Simulation summary

Cu2CdSnTe2S2 (Fmm2, no. 42) | r2SCAN+rVV10 | E_form: -0.34 eV/atom
TiGa2 (I41/amd) | DFT-r2SCAN | D_calc: 6.73 g/cm3 | ΔE vs. competing phases: -25 meV per atom | energy of cohesion: 3.93 eV/atom | D(EF): 0.31 per eV per atom
Cu2GeTe2Se (Cmc21, no. 36) | DFT-r2SCAN (remark: without scattering by electrons) | phononic thermal conductivity κph parallel to the crystallographic a axis at 300 K from the BTE at the r2SCAN level: 5.36 W/mK | κph(300 K) parallel to b from the Peierls–Boltzmann equation at the r²SCAN level: 4.70 W/mK | κph ∥ c (300 K, BTE, r2SCAN): 4.50 W/mK | Tr(κL)/3 of the isotopically pure material at 300 K (BTE, r2SCAN functional): 4.93 W/mK | LTC in the direction of easiest heat flow at 300 K from the phonon Boltzmann equation at the r2SCAN level: 5.36 W/mK
Ti3SnC2 MAX phase | DFT-r2SCAN | E_form: -0.89 eV/atom
Zr5NbC6 (C2/m, no. 12) | isotropic Eliashberg theory in r2SCAN | superconducting critical temperature Tc from the isotropic Eliashberg equations: 0.4 K
KRuF6 (R-3m) | DFT-HSE06 (remark: with a line 70% as strong at 269 cm⁻¹) | dominant Raman peak frequency from the HSE06 hybrid functional: 675 cm^-1
Lu2InC (P63/mmc) | DFT-r2SCAN | mean atomic volume: 20.9 Å³ per atom
Dy2Fe14Al3 (R3m, no. 160), double counting: fixed, bands: r2scan, kelvin: 600, wavelength: 5000 | r2SCAN+DMFT at 600 K with a fixed double counting, paramagnetic, from the conductivity under 0.5 eV | effective plasma frequency ωp from the DMFT optical spectral weight below 0.5 eV: 4.07 eV
fergusonite PrNbO4 | DFT-HSE06 | mean atomic volume: 13.6 Å³ per atom
ordered Mg0.5Cd0.25Zn0.25S (Pmn21, no. 31), temperature: 300 | DFT-r2SCAN | κph ∥ c (300 K, BTE, r2SCAN): 8.19 W/mK
ordered Ba2GeTe2.5Se1.5 (P1, no. 1) | r2SCAN+rVV10 | G: 14 GPa | elastic modulus: 35 GPa
CdGaPS (R3m, no. 160) | DFT-r2SCAN | phononic thermal conductivity κph parallel to the crystallographic a axis at 300 K from the BTE at the r2SCAN level: 20.57 W/mK | κph(300 K) parallel to b from the Peierls–Boltzmann equation at the r²SCAN level: 20.57 W/mK | κph ∥ c (300 K, BTE, r2SCAN): 15.89 W/mK | phonon mean free path at 50% cumulative lattice thermal conductivity at 300 K (BTE, r2SCAN): 124.6 nm | Tr(κL)/3 of the isotopically pure material at 300 K (BTE, r2SCAN functional): 20.05 W/mK | 4-phonon to total scattering rate ratio for heat-carrying modes (phonon BTE, r2SCAN, 300 K): 17.0 %
Gd3GaO (Pnma, no. 62), (101) slab | DFT-r2SCAN | E_surf: 1.10 J m-2
YCuSb2 (P4/nmm, no. 129), (001) slab | DFT-PBEsol | E_surf: 0.87 J m-2
KCuSn2 (Cmcm, no. 63) | DFT-r2SCAN | D_calc: 5.13 g/cm3 | ΔE vs. competing phases: 27 meV per atom | energy of cohesion: 2.96 eV/atom | D(EF): 0.23 per eV per atom
η-carbide-type Mo3Fe3N | Meep, on r2SCAN | dense-line contrast of the mask: 92.6 % | reticle-induced offset in best focus between two pitches: 10.9 nm
SrPd3Bi2 (C2/m), (100) surface | r2SCAN+rVV10 | E_vac − EF: 4.15 eV
monoclinic NaNiO2 | r2SCAN+U | bulk modulus B: 126 GPa [experiment: bulk modulus 119.6 GPa (monoclinic Jahn-Teller distorted layered, 290 K, high-pressure neutron powder diffraction)]
SrSn3S4 (Pm, no. 6) | r2SCAN+rVV10 | magnetization M: 0.00 μ_B/atom
ScWC2 (I41/amd) | DFT-r2SCAN | bulk modulus B: 278 GPa
RbPO3 (Pnma, no. 62) | HSE06+D3 | highest zone-centre vibrational wavenumber from HSE06, excluding the LO shift: 1290 cm^-1
2H-TaTe2 (P63/mmc) | rev-vdW-DF2 | D_calc: 8.93 g/cm3 | ΔE vs. competing phases: 45 meV per atom | D(EF): 1.08 per eV per atom [experiment: TaTe2 (C2/m): density 9.4 g/cm³]
Zr2Ni6Cu (C2/m, no. 12), (010) slab, spin polarization neglected | DFT-r2SCAN | E_surf: 2.35 J m-2
CaNiGe2O6 (C2/c, no. 15) | r2SCAN+U | thermal-conductivity-weighted median phonon mean free path Λ50 at 300 K (Boltzmann transport, r2SCAN with Hubbard U): 26.7 nm | relative weight of four-phonon processes in the scattering of heat-conducting phonons at 300 K (r2SCAN+U Boltzmann transport): 6.9 %
TaWN (P4/nmm, no. 129) | r2SCAN+rVV10 | mean atomic volume: 12.3 Å³ per atom
Cd2MoO4(SeO3) (P21) | DFT-r2SCAN | phononic thermal conductivity κph parallel to the crystallographic a axis at 300 K from the BTE at the r2SCAN level: 0.87 W/mK | κph(300 K) parallel to b from the Peierls–Boltzmann equation at the r²SCAN level: 0.77 W/mK | κph ∥ c (300 K, BTE, r2SCAN): 0.92 W/mK | phonon mean free path at 50% cumulative lattice thermal conductivity at 300 K (BTE, r2SCAN): 11.6 nm | Tr(κL)/3 of the isotopically pure material at 300 K (BTE, r2SCAN functional): 0.86 W/mK | 4-phonon to total scattering rate ratio for heat-carrying modes (phonon BTE, r2SCAN, 300 K): 27.8 %
TiTa2Mo (F-43m, no. 216) | G0W0 from r2SCAN | hot-electron lifetime at 2 eV (G0W0): 6.5 fs | inelastic mean free path of electrons at 2 eV from one-shot GW: 3.3 nm | inelastic mean free path of electrons at 5 eV from one-shot GW: 0.5 nm | G0W0 hole lifetime at 2 eV: 2.9 fs | hot-hole inelastic mean free path λh at 2 eV from one-shot GW: 0.9 nm
SrO2 (Immm, no. 71) | HSE06 with spin-orbit coupling | signed inversion gap at the HSE06 level (positive if normal, negative if inverted): 4.55 eV | HSE06 band gap including spin–orbit coupling: 4.19 eV | HSE06 topologically non-trivial gap: 0.00 eV
alpha-Sm (R-3m, no. 166) | DFT-r2SCAN | bulk modulus B: 33 GPa [experiment: bulk modulus 37.8 GPa (CRC handbook value)]
Zn(OH)2 (P212121) | HSE06+D3 | mean atomic volume: 10.3 Å³ per atom [experiment: volume 10.72 Å³/atom (298 K, diffraction)]
Sr3DyRhO6 (R-3c, no. 167) | the Bethe-Salpeter equation for an X-ray absorption spectrum (on r2SCAN's bands) | BSE absorption cross-section at the first O K-edge peak: 1.70 Mb
Ag2SiSe3 (P21/c, no. 14) | DFT-r2SCAN | magnetization M: 0.00 μ_B/atom